First-principles data

Al3PtTi2 (Cmmm) / EAM (force field) (remark: doubtful: it relaxed to a cell whose proportions differ from the given one's by over 8%) / bulk modulus 108 GPa
SnNi2La2SiAs2 (P4mm), -0.5% (001) biaxial strain / HISS+SOC / density of states within about 0.2 eV of the Fermi level 0.400 states/eV per atom
PbZrSr2O6 (C2/m) / PBEsol (remark: doubtful) / hole mass (harmonic mean over directions) 2.250 m_e
MnLiCs2H6 (P-3m1) / r2SCAN+rVV10 / calculated band gap 0.91 eV
Y2MgSiN4 (I-42m) / PBEsol / hole mass (harmonic mean over directions) 1.465 m_e / shear modulus (Hill average) 31.35 GPa / Young's modulus (Hill average) 86.67 GPa / elastic constant C11 184.2 GPa / elastic constant C12 96.12 GPa
arsenic (As) (Pm-3m) / r2SCAN+D3(BJ) / volume 19.3 Å³/atom [expt.: As (R-3m): volume = 21.53 Å³/atom (diffraction)]
Hg2MgS3 (Cc) / r²SCAN / density 5.809 g/cm³ / mean distance to the nearest neighbour 2.486 Å / lattice constant a 7.142 Å / lattice constant b 12.37 Å / lattice constant c 7.166 Å / β of the conventional cell 109.6 °
GeGaF5 (C2/c), on the lattice of SnGaF5 / HSE06+BSE / binding energy of the lowest direct exciton 1.043 eV / reflectance at 589 nm 7.713 % / refractive index at 589 nm 1.769